MgLaPd<sub>2</sub>Si (I-4m2) / DFT-PBEsol / DOS near E<sub>F</sub> (about ±0.2 eV): 0.629 states/eV per atom / G<sub>H</sub>: 10.52 GPa / VRH Young's modulus: 30.51 GPa / elastic stiffness c11: 124.6 GPa / elastic stiffness c12: 90.06 GPa / elastic stiffness c13: 92.00 GPa
Mg<sub>2</sub>Sb<sub>3</sub>As (C2) / DFT-PBEsol (remark: doubtful) / static dielectric constant: 23
TaMnFeSn (F-43m) / DFT-PBEsol / mean atomic volume: 14 Å3/atom
AgBSiO<sub>4</sub> (I-4) / AFQMC / crystal binding energy relative to isolated atoms: 5.787 eV per atom
SiAsS (P-1), uniaxial strain ε = -1.2% along [100] / rev-vdW-DF2 / strain energy: 0.264 meV/atom / uniaxial stress (tension positive): -0.329 GPa
Tl2Te5 (I4/m) / DFT-PBEsol / incompressibility: 19 GPa
Ge2C3 (R3m) / DFT-r2SCAN / lowest optical phonon frequency at Γ (imaginary shown as negative): 105.0 cm^-1
SrPtCu (P-6m2) / PET-OMAD-S (machine-learned potential) / lowest optical phonon frequency at Γ (imaginary shown as negative): 104.3 cm^-1
In<sub>2</sub>TeS<sub>4</sub> (C2/m), under biaxial strain of -2.25% in the (001) plane / DFT (LDA) / mean atomic volume: 24 Å3/atom
Zr<sub>3</sub>STe<sub>5</sub> (P3m1) / rVV10 / incompressibility: 31 GPa
NbSe<sub>2</sub>Br<sub>2</sub> (P-1) / r2SCAN+D3(BJ)-ATM / ΔH<sub>f</sub>: -1.0 eV per atom
In<sub>2</sub>BiSbSe<sub>4</sub> (P2/m) / HISS / mean atomic volume: 28 Å3/atom
SrPdSi<sub>3</sub> (I4mm) / DFT-r2SCAN / mean atomic volume: 19 Å3/atom
palmierite-type Ba<sub>3</sub>Nb<sub>2</sub>O<sub>8</sub> (R-3m), under biaxial strain of -3% in the (10-10) plane / DFT-HSE06 / computed band gap: 6.2 eV
antifluorite magnesium methanide, under biaxial strain of +3% in the (001) plane, other dimensions fixed / DFT-HSE06 / computed E<sub>g</sub>^dir: 1.853 eV / strain energy: 20.89 meV/atom / mean in-plane normal stress in the tension-positive convention: 7.922 GPa
Sr<sub>2</sub>LaNbO<sub>6</sub> (R-3) / DFT (LDA) (remark: doubtful) / m<sub>h</sub>* (harmonic average over directions): 3.120 m0
YScGa<sub>2</sub>N<sub>4</sub> (C2/m) / r2SCAN+D3(BJ)-ATM / computed band gap: 1.9 eV
MnP-type palladium monosilicide (Pnma), uniaxial strain ε = -2.4% along [001] / PET-OMat-S (machine-learned potential) / lowest optical phonon frequency at Γ (imaginary shown as negative): 77.75 cm^-1
ZrTiMoPd (F-43m) / DFT-HSE06 (remark: doubtful: it includes the strain energy of another functional's geometry) / ΔH<sub>f</sub>: -0.4 eV per atom
BeZn<sub>3</sub>Te<sub>4</sub> (P-4m2) / DFT (LDA) / computed E<sub>g</sub>^dir: 1.478 eV
YTiPt (P4/nmm), on the lattice of YScPt / DFT-r2SCAN / DOS near E<sub>F</sub> (about ±0.2 eV): 1.059 states/eV per atom / polarization-averaged intraband plasma energy: 2.972 eV / intraband plasma energy for polarisation parallel to the basal plane: 3.199 eV / intraband plasma frequency ω<sub>p</sub> (E ∥ c): 2.457 eV / ρ<sub>0λ</sub> averaged over transport directions: 15.45 10⁻¹⁶ Ω m² / basal-plane ρλ: 14.52 10⁻¹⁶ Ω m²
BeZn<sub>2</sub>CdTe<sub>4</sub> (P-42m) / DFT-PBEsol / lowest optical phonon frequency at Γ (imaginary shown as negative): 45.40 cm^-1 / average ε<sub>∞</sub>: 8.629 / n<sub>avg</sub> (long-wavelength limit, mean over directions): 2.938
sodium hexafluoroplatinate(IV) (Fm-3m) / vdW-DF2 / lowest optical phonon frequency at Γ (imaginary shown as negative): -118.6 cm^-1
Pt<sub>4</sub>Si<sub>3</sub>Ge (Pm), under uniaxial strain of -3% in the [001] direction, other dimensions fixed / HISS+SOC / computed band gap: 0.0 eV
KInS2 (I-4m2) / PET-OMat-S+D3(BJ) (machine-learned potential) / ΔH<sub>f</sub>: -1.0 eV per atom
YNi3Zn2 (P6/mmm) / MACE-MPA-0 (machine-learned potential) / lowest optical phonon frequency at Γ (imaginary shown as negative): -26.04 cm^-1
Pd<sub>5</sub>In (R32), fixed Ag<sub>5</sub>In cell / DFT-r2SCAN / DOS near E<sub>F</sub> (about ±0.2 eV): 0.908 states/eV per atom / polarization-averaged intraband plasma energy: 4.189 eV / intraband plasma energy for polarisation parallel to the basal plane: 4.566 eV / intraband plasma frequency ω<sub>p</sub> (E ∥ c): 3.309 eV / ρ<sub>0λ</sub> averaged over transport directions: 13.08 10⁻¹⁶ Ω m² / basal-plane ρλ: 10.91 10⁻¹⁶ Ω m²
Rb<sub>5</sub>HBr<sub>3</sub>F (Cm), fixed Cs<sub>5</sub>HBr<sub>3</sub>F cell / PBEsol+D3(BJ) / computed E<sub>g</sub>^dir: 3.371 eV
SnGeSi<sub>6</sub> (Pm) / LDA+SOC (remark: doubtful: it includes the strain energy of another functional's geometry) / excess enthalpy over a mechanical mixture of Pmm2 GeSi<sub>3</sub> and Pmm2 SnSi<sub>3</sub>: 8.848 meV/atom
aluminum orthotantalate (I4<sub>1</sub>md) / DFT-PBEsol (remark: doubtful) / κ<sub>l</sub>,avg (300 K): 9.569 W m-1 K-1 / lattice contribution to the thermal conductivity normal to the c axis at 300 K: 9.508 W m-1 K-1 / isotopically pure lattice thermal conductivity κ<sub>pure</sub> at 300 K, averaged over x, y and z: 9.574 W m-1 K-1 [observed: AlTaO4 (C2/m): thermal conductivity = 3.9 W/(m K) (polycrystal, 94.5% dense, 298 K, laser flash with DSC heat capacity)]
Cd<sub>2</sub>Be<sub>3</sub>S<sub>2</sub>Te<sub>3</sub> (R3m) / HLE17 / electron band mass: 0.29 m0
Mg<sub>2</sub>Hg<sub>5</sub>S<sub>7</sub> (R3m) / DFT-r2SCAN / m<sub>h</sub>* (harmonic average over directions): 0.220 m0